Calculated properties

Compound & Symmetry & System & Method & Remark & Result & experiment \\
\hline
C6H9N3S2 & P21 & +1.2% biaxial strain in the (001) plane & DFT-LDA & - & effective mass of electrons 2.52 m₀ & - \\
LaZnGa & Ima2 & - & PET-OMat-S (machine-learned potential) & - & arithmetic mean of the Voigt and Reuss shear moduli 35.06 GPa; VRH Young's modulus 85.73 GPa; structural energy difference relative to the Imm2 form 8.24 meV per atom; ν_VRH 0.223; vL (polycrystal) 3.853 km/s; isotropic aggregate VS 2.301 km/s & - \\
OsS2Br12 & C2/m & at the lattice parameters of OsSe2Br12 & hybrid DFT (HSE06) & - & theoretical band gap 1.28 eV & - \\
Ag7Sn & Fmmm & - & DFT-LDA & - & ΔEf -0.01 eV per atom & - \\
BaAgAuSiTe3Se & P1 & - & hybrid DFT (HSE06) & - & density 6.089 g/cm³; mean nearest-neighbour distance 2.601 angstrom; length of lattice vector a 6.817 angstrom; lattice parameter b 6.887 angstrom; unit-cell parameter c 7.037 angstrom; average first-shell bond length around the Ba site 3.507 angstrom & - \\
VMo2TaSe8 & P3m1 & - & rev-vdW-DF2 & - & average volume per atom 20.8 Å3/atom & - \\
Fe14AlSi & Cmmm & - & GAM & doubtful: it includes the strain energy of another functional's geometry & ΔEf -0.08 eV per atom & - \\
BaAl2O4 & P6322 & ε_[0001] = -1.2%, uniaxial & hybrid DFT (HSE06) & - & theoretical band gap 5.57 eV & BaAl2O4 (P63): optical gap 6.5 eV (roughly, at 10 K, by ultraviolet excitation spectroscopy, on a powder) \\